{"formula": "In1 Te1", "sg": "P63/mmc", "case": "2D sheet, thickness of 3 layers", "xc": "DFT-LDA", "calculated direct band gap [eV]": 0.697, "experiment": "In1 Te1 (P63/mmc): band gap 2.1 eV (film, 1 layer, scanning tunnelling spectroscopy)"}
{"formula": "ordered Sn0.5Si0.5O2", "sg": "P-421m", "case": "(100) slab, t_film = 6.8 Å", "xc": "HSE06@PBE", "calculated direct band gap [eV]": 3.707}
{"formula": "Mo1 Se2 Te2 W1", "sg": "Pmn21", "case": "2D sheet, 1 ML", "xc": "PBE+D3(BJ)", "calculated direct band gap [eV]": 0.377}
{"formula": "Ge1 S1", "sg": "R3m", "case": "(11-20) slab, t_film = 3.8 Å", "xc": "DFT (PBEsol)", "remark": "doubtful: the cells may differ in a second way, such as a distortion that only some of them made, so their differences needn't come from the stated change", "calculated direct band gap [eV]": 1.530, "experiment": "bulk Ge1 S1 (Pnma): smallest direct gap 1.59 eV (single crystal, 295 K, photoreflectance)"}
{"formula": "wurtzite SiGe", "sg": "P63mc", "case": "(10-10) surface, 10.2 Å film, hydrogen-capped", "xc": "DFT (PBE)", "calculated direct band gap [eV]": 0.828}
{"formula": "tetragonal HfO2", "case": "(100) slab, t_film = 8.9 Å", "xc": "PBE0@PBE", "calculated direct band gap [eV]": 5.636, "experiment": "bulk HfO2 (phase not stated): smallest direct gap 5.9 eV"}
{"formula": "ordered In0.5Al0.5N", "sg": "P3m1", "case": "(11-20) slab, t_film = 8.3 Å", "xc": "PBE+D3", "calculated direct band gap [eV]": 1.064, "experiment": "In0.5Al0.5N (alloy, wurtzite, P63mc): optical gap 2.56 eV (film, sputtered on sapphire, degenerate n-type 10^20-10^21 cm-3, Burstein-Moss shifted)"}
{"formula": "Al1 H3", "sg": "Pnnm", "case": "(010) slab, t_film = 3.7 Å", "xc": "HSE06+D3(BJ)", "calculated direct band gap [eV]": 4.442, "experiment": "bulk Al1 H3 (R-3c): optical gap 3.72 eV (powder, UV-vis diffuse reflectance absorption edge)"}